Ca4Al2Si2O11 in C2
functional: DD-r2SCANH
calculated band gap: 8.31 eV

Fe3Ni8 in C2/m
functional: r2SCAN meta-GGA
largest atomic moment: 3.12 μB
magnetisation: 1.41 T
size of the spin polarisation at Fermi level: 66 %
lead of parallel spins over the best other order: 39 meV per magnetic atom

Sr2VN3 in C2/c
functional: r2SCANh
calculated band gap: 2.52 eV

La<sub>2</sub>Pd<sub>2</sub>Al in C2/c, no. 15
functional: r2SCAN meta-GGA
density: 7.40 g/cm³
energy above competing phases: 16 meV/atom
cohesive energy: 4.76 eV/atom
states at Fermi level: 0.64 per eV per atom

Sc<sub>15</sub>InTa<sub>16</sub>O<sub>64</sub> in C2, no. 5
functional: r2SCAN meta-GGA
density: 6.98 g/cm³
energy above competing phases: 1 meV/atom
cohesive energy: 7.30 eV/atom

Li<sub>5</sub>AlSi<sub>2</sub>O<sub>8</sub> in Pc, no. 7
functional: r2SCAN+rVV10
density: 2.65 g/cm³
energy above competing phases: 12 meV/atom
cohesive energy: 5.58 eV/atom

inverse perovskite Nd3PbN, (211) surface
functional: r2SCAN meta-GGA
work function: 2.58 eV

BiZr<sub>4</sub>Te<sub>3</sub>(10-11) in P-6m2, no. 187
functional: r2SCAN+D4
surface energy: 0.97 J/m2

CaIn in I4/mmm, no. 139
functional: r2SCAN+rVV10
bulk modulus: 40 GPa

TiCr<sub>3</sub>Ge<sub>2</sub>C<sub>2</sub> in P3m1, no. 156
functional: GGA-PBEsol
volume: 11.3 Å³/atom

TaNi5Cu2 in I4/mmm
functional: r2SCAN meta-GGA
formation energy: -0.15 eV/atom

MgTi<sub>3</sub>Co<sub>4</sub>(0001) in R-3m, no. 166
functional: PET-MAD, on structures that it relaxed and DFT didn't
remark: on the Mg side of (0001), next to Co, Mg and Ti
barrier to splitting adsorbed N2 by a learned potential, which relaxed the structures: 0.15 eV
energy of N2's fragments side by side by a learned potential, which relaxed the structures: -0.70 eV

Bi<sub>2</sub>MnTe<sub>4</sub> in R-3m, no. 166
functional: optB88-vdW
calculated least direct gap: 0.61 eV
experiment: band gap 0.17 eV (single crystal, 30 K, infrared interband onset)

CaLa<sub>2</sub>Sb<sub>2</sub>(100) in P4/mbm, no. 127
functional: r2SCAN meta-GGA
remark: on (100), with the saddle 0.82 eV below the gas
barrier to splitting gaseous H2O in r2SCAN: 0.00 eV

Zr<sub>2</sub>CSe MAX phase in P6<sub>3</sub>/mmc, no. 194
functional: r2SCAN+rVV10
bulk modulus: 163 GPa

Cs2TlInI6 in Fm-3m, (110) surface
functional: r2SCAN+rVV10
adsorption energy of CO by the try's functional: -0.206 eV
length of the adsorbed CO's bond: 1.126 Å